Task: estimate the PET-OMat-S (machine-learned potential) result for LuScTi₄Co₆ (I4/mmm) (remark: without LO-TO splitting).
Answer: highest zone-center phonon 288 cm⁻¹

Q: What does hybrid DFT (HSE06) give for Ti3W2Si2C7 (R3m)?
A: The calculated band gap is 0.0 eV.

Q: What does hybrid DFT (HSE06) give for Sc₃VN₄ (Cmmm)?
A: The formation energy is -1.9 eV per atom.

Q: What does rVV10 give for YZnSbS (R3̄m)?
A: The lowest optical phonon at the zone centre (negative if imaginary) is 29.60 cm⁻¹.

Experimentally, unstrained Ba2YTaO6 (Fm-3m) has a band gap of 4.6 eV (powder, diffuse reflectance).
Task: estimate the mBJ result for barium yttrium tantalate (C2/m) (with the lattice vectors of Ba₂LaTaO₆).
Answer: calculated smallest direct gap 4.488 eV

Q: What does DFT-PBEsol give for CdSnZn2Te4 (I-4)?
A: The static dielectric constant is 16.

Q: What does mBEEF give for VW3N4 (Amm2) (remark: doubtful: it includes the strain energy of another functional's geometry)?
A: The formation energy is -0.4 eV per atom.

Task: estimate the DFT (r2SCAN) result for CaRuGa₂ (P4/mmm).
Answer: density of states within about 0.2 eV of the Fermi level 0.314 states/eV per atom, mean Fermi velocity 5.380 10⁵ m/s, Drude plasma energy (mean over directions) 4.045 eV, Drude plasma energy (in the basal plane) 3.941 eV, Drude plasma energy (along c) 4.244 eV and resistivity times mean free path, ρλ (mean over directions) 18.46 10⁻¹⁶ Ω m²

Q: What does hybrid DFT (HSE06) give for Rb₃NaAuICl₂ (Pm)?
A: The calculated band gap is 3.5 eV.

Q: What does DFT (r2SCAN) give for KGaAsH (P3m1) (remark: doubtful: two programs disagree under PBEsol)?
A: The hole mass (harmonic mean over directions) is 0.184 m_e.

Q: What does PET-OMat-S (machine-learned potential) give for TaMoVCrC2 (P4mm) (-1% uniaxial strain along [110])?
A: The lowest optical phonon at the zone centre (negative if imaginary) is 136.5 cm⁻¹.

Task: estimate the DFT-PBEsol result for W₇Cu (C2/m) (with the lattice vectors of W₇Ag).
Answer: density of states within about 0.2 eV of the Fermi level 0.504 states/eV per atom